Ge₅Si₃ [R3m, #160]
functional: Tersoff (force field)
volume: 21.6 Å³/atom

TiPd [P4/nmm]
functional: GGA-PBEsol
volume: 15.3 Å³/atom
measured: TiPd (Pm-3m): volume = 16.08 Å³/atom (diffraction)

Sr₃MgCo₂O₆ [C2, #5]
functional: MACE-MPA-0 (machine-learned potential)
remark: not the ground state
volume: 15.7 Å³/atom

WTi5C3N3 [P4mm]
functional: LDA
volume: 9.5 Å³/atom

PbMg₄Te₂Se₃ [Cm, #8]
functional: HSE
volume: 31.2 Å³/atom

H₃F₂ [P1, #1], 3 GPa
functional: vdW-DF-cx
volume: 8.7 Å³/atom

In3GaN3Sb [R3m]
functional: MACE-MPA-0 (machine-learned potential)
volume: 18.7 Å³/atom

VTa₄NbC₆ [P3̄m1, #164]
functional: r²SCAN
volume: 10.8 Å³/atom

Mg₂SeTe [I4̄2d, #122]
functional: PET-OMat-S (machine-learned potential)
volume: 30.5 Å³/atom

ZnSiO₃ [Amm2, #38]
functional: PBE0+SOC
volume: 13.1 Å³/atom
measured: ZnSiO3 (C2/c): volume = 11.05 Å³/atom (diffraction)

Ti2V4CN5 [P3m1]
functional: PET-OMat-S (machine-learned potential)
volume: 9.1 Å³/atom

SnGeBi₂Te₅ [R3m, #160]
functional: LDA
volume: 31.5 Å³/atom

GaAl₂BAs₄ [R3m, #160]
functional: GGA-PBEsol
volume: 20.5 Å³/atom

Sc3Hf2AlRh6 [Immm], -1.2% biaxial strain in the (010) plane
functional: GGA-PBEsol
volume: 15.9 Å³/atom

MoGeSi [Cmmm, #65]
functional: rev-vdW-DF2
volume: 14.7 Å³/atom

GaTaO₄ [Cmmm, #65], +3% [100] uniaxial strain
functional: rSCAN
volume: 11.1 Å³/atom

ZrCuPdAl [F-43m]
functional: GGA-PBEsol
volume: 15.5 Å³/atom

CsNa₂H₂F [Immm, #71]
functional: SevenNet-0 (machine-learned potential)
remark: doubtful: it relaxed to a cell whose proportions differ from the given one's by over 8%
volume: 19.1 Å³/atom

Nb₂CSi [Pmm2, #25]
functional: GGA-PBEsol
volume: 14.2 Å³/atom

NbRu3 [I4/mmm]
functional: optB88-vdW
volume: 15.0 Å³/atom

CsKScBiS₄ [P2/m, #10]
functional: GGA-PBEsol
volume: 25.9 Å³/atom

OsSi₄P₄ [P1, #1]
functional: GGA-PBEsol
volume: 16.7 Å³/atom

YTiN₂ [R3̄m, #166]
functional: MS-PBEl
volume: 11.8 Å³/atom

BaIr₂Sb₂ [I4/mmm, #139]
functional: PET-OMat-S (machine-learned potential)
volume: 25.7 Å³/atom